Computed values

WU3Rb2O12 in C2/m by r²SCAN+U shifted to the HSE06 gap → n∞ 1.97, ε_inf 3.86, optical constant n at 589 nm 2.02, double refraction at long wavelengths 0.021, birefringence at 589 nm 0.017, reciprocal dispersive power 21
MoYN3 in Pmc21 by HSE → calculated smallest direct gap 2.58 eV, bandgap calculated with spin–orbit coupling (SOC) 1.86 eV
TiLaRbO4 in P4/nmm by r²SCAN → K/μ 2.03, speed of sound (longitudinal) 5.21 km s⁻¹, transverse speed of sound 2.84 km s⁻¹, average acoustic velocity 3.17 km s⁻¹, θD 384 K, amorphous limit of the lattice thermal conductivity 1.0 W/(m K)
PtRhFe4 in Cmmm by r²SCAN → elastic modulus c44 118 GPa, elastic modulus c55 49.0 GPa, elastic modulus c66 119 GPa
C16H16BrF3O2 in P21 by r²SCAN+rVV10 → m*h,b 9.0 m0, mh* (2° from c) 14 m0
GaCu4Y5 in P4/mmm by r²SCAN (remark: metallic, and in good metals electrons carry most of the heat) → K/μ 2.01, speed of sound (longitudinal) 4.51 km s⁻¹, transverse speed of sound 2.47 km s⁻¹, average acoustic velocity 2.75 km s⁻¹, θD 296 K, amorphous limit of the lattice thermal conductivity 0.69 W/(m K)
Zr2CrLaN4 in Cmcm by r²SCAN → G 111 GPa, modulus of elasticity 280 GPa, Poisson's ratio 0.26, crystal density 6.82 g cm⁻³, incompressibility K 196 GPa, universal anisotropy factor AU 0.08
EuI2 (europium(II) iodide) in Pnma by r²SCAN+rVV10 → hull distance 0.0 meV/atom, E_coh 3.62 eV per atom, crystal density 5.53 g cm⁻³, energy of formation including the spin-orbit interaction -1.833 eV per atom [expt.: EuI2 (P21/c): formation enthalpy -574.6 kJ/mol, or -1.985 eV/atom (298 K, Knudsen effusion); EuI2 (phase not stated): density 5.5 g/cm³ (298 K)]